At the r2SCAN level, W_Ti in zirconium titanium silicide (Zr3Ti2Si3) (P6_3/mcm, hexagonal) (sublattice concentration 1/8) shows a substitutional energy of 0.70 eV.

At the LDA level, Cu_Ni in titanium cobalt nickel silicide (TiCoNiSi6) (Cm, monoclinic) (sublattice concentration 1/4) shows a substitutional energy of 1.55 eV.

At the MACE-MPA-0 (machine-learned potential) level, V_O (q = 0) (next to 1 Ge, 1 Si and 1 Sn) in GeO8Si2Sn (Cmm2, orthorhombic) (24-atom cell, μi = μi(pure element)) shows a formation energy E_f of 4.95 eV.

According to MACE-MPA-0+D3(BJ) (machine-learned potential), Hg2SO4 (mercurous sulphate) (P2/c, monoclinic) has an average volume per atom of 17.3 Å³/atom. In experiments on Hg2SO4 (P2/c), the volume is 16.61 Å³/atom (diffraction).

According to PBEsol, As2Ga6P3Sb (Cm, monoclinic) has an average volume per atom of 22.2 Å³/atom.

At the PBE level, the (11-20) surface of BAlP2 (R3m) (7.0 Å film) (remark: doubtful: it includes the strain energy of another functional's geometry) shows a surface energy of 0.69 J/m^2.

According to PBEsol, V_Ga (q = 0) in indium gallium aluminum nitride (InGaAl2N4) (P-42m, tetragonal) (32-atom host supercell) has a net magnetic moment of the simulation cell (spin only) of 3 μ_B and a largest local spin magnetic moment μ_spin of 0.420 μ_B.

According to LAK, V_Si (q = 0) in cobalt nickel silicide (Co3NiSi8) (Pm-3m, cubic) (24-atom cell, μi = μi(pure element)) (remark: doubtful: it includes the strain energy of another functional's geometry) has a formation energy E_f of 2.23 eV.

According to LDA, the (110) surface plane of NbC (niobium(IV) carbide) (F-43m, cubic) (d_slab = 10.2 Å) (remark: doubtful: it includes the strain energy of another functional's geometry) has a surface energy of 2.33 J/m^2. When NbC (Fm-3m) is measured, the mean surface energy is 2.35 J/m².

At the PBE+D3(BJ) level, a sheet of vanadium hafnium tantalum selenide (VHfTaSe6) (R3, rhombohedral) (thickness 1 layer) (remark: doubtful) shows a density of states within about 0.2 eV of the Fermi energy of 0.448 states/eV per atom and a largest local spin magnetic moment μ_spin of 1.511 μ_B.

At the r2SCAN level, As_In (q = 0) in AlAs2In2P (Cm, monoclinic) (30-atom cell, μi = μi(pure element)) (remark: doubtful) shows a formation energy E_f of 2.06 eV.

According to TASK, cadmium magnesium telluride (CdMg4Te5) (Cm, monoclinic) has a computed bandgap of 3.13 eV.

At the revPBE level, GeO8Si3 (C2, monoclinic) (remark: doubtful: it includes the strain energy of another functional's geometry) shows an E_f of -2.27 eV atom⁻¹.

According to HSE06@PBE, the (100) surface of BaTa2O6 (Pbam) (12.2 Å film) has an ionization potential of 7.05 eV.

According to PET-OMat-S (machine-learned potential), SiSn (100) (Ama2, orthorhombic) (8.4 Å layer with hydrogen surface passivation) has an E_surf with the bulk solid and H2 molecules as reference states of 0.065 J/m^2.

At the LDA level, the (010) surface plane of TiSi (titanium monosilicide) (Cmmm, orthorhombic) (d_slab = 6.2 Å) shows a work function of 3.83 eV.

At the r2SCAN+D3(BJ) level, a sheet of Ga4SSe3 (Cm, monoclinic) (thickness 1 layer) (remark: doubtful) shows an electron affinity of 3.55 eV.

According to PBE+D3(BJ), As_Se in HfS5SeZr2 (P3m1, trigonal) (sublattice concentration 1/4) (remark: doubtful: the moment doesn't fit the electron count, so bands are partly filled on this k-mesh) has a net magnetic moment of the simulation cell (spin only) of 0.552 μ_B and a largest local spin magnetic moment μ_spin of 0.100 μ_B.

At the PBE level, the (100) surface plane of iridium boride (Ir2B3) (C2/m, monoclinic) (d_slab = 10.5 Å) shows a work function of 5.31 eV.

At the rVV10 level, a sheet of PtS3Se3Sn2 (Cm, monoclinic) (thickness 1 layer) (remark: doubtful) shows an average electron effective mass of 0.98 m₀.

At the PBE+D3(BJ) level, In_Ga (q = 0) in indium gallium selenide (In3GaSe4) (P3m1, trigonal) (32-atom host supercell) shows a computed widest gap in the density of states around EF of 0.392 eV and a computed occupied-unoccupied gap of 0.392 eV.

According to PBE, the (010) surface plane of tin germanide (SnGe) (Imm2, orthorhombic) (13.1 Å layer with hydrogen surface passivation) has an ionization potential of 4.39 eV.

According to r2SCAN, V_As (q = 0) (site 3 of 6) in indium aluminum arsenide (In5AlAs6) (P1, triclinic) (36-atom host supercell) has an average outward displacement of the defect's nearest neighbors of -0.123 Å and a largest atomic shift in the host crystal of 0.941 Å.

According to PBE+D3(BJ), Cl_Se (site 3 of 4) in MoSe2TaTe2 (P1, triclinic) (sublattice concentration 1/8) (remark: doubtful) has a density of states within about 0.4 eV of the Fermi energy of 0.435 states/eV per atom.

According to r2SCAN, TiSi2-type titanium digermanide (010) (d_slab = 8.5 Å) has an avg. NN distance rNN of 2.590 Å, a vertical distance between the film's topmost and bottommost nuclei of 7.559 Å and a shortest interatomic contact of 2.553 Å.

According to r2SCAN+rVV10, a sheet of hexagonal gallium(II) telluride (3-layer-thick film) has an electron affinity of 4.18 eV.

According to PBE, the (111) surface plane of Mo (molybdenum) (d_slab = 8.2 Å) has a surface energy of 3.09 J/m^2. In experiments on Mo (Im-3m), the mean surface energy is 1.96 J/m² (solid at melting point).

At the PBEsol level, O1-lithium titanium disulfide shows a lattice parameter a of 3.388 Å, a c of 6.181 Å, a mass density of 3.215 g cm⁻³, an avg. NN distance rNN of 2.469 Å and a shortest interatomic contact of 2.445 Å. In experiments on LiTiS2 (P-3m1), a = 3.459, c = 6.188 Å (diffraction).

At the PET-OMAD-S (machine-learned potential) level, a neutral N vacancy (next to 6 Hf) in Hf2Zr2CN3 (P-6m2) (32-atom cell, from the pure elements) shows a formation energy E_f of 4.07 eV.

At the PBE+D3(BJ) level, a sheet of 4H-gallium(II) selenide (thickness 1 layer) shows an electron affinity of 3.80 eV. Experimentally, GaSe (phase not stated) has an electron affinity of 3.35 eV.

According to MACE-MPA-0 (machine-learned potential), tantalum niobium carbide (TaNbC) (P3m1, trigonal) has an E_f of -0.58 eV atom⁻¹.

According to PBE, the (110) surface of TiCrN2 (P4/mmm) (4.2 Å film) has a surface energy of 1.16 J/m^2.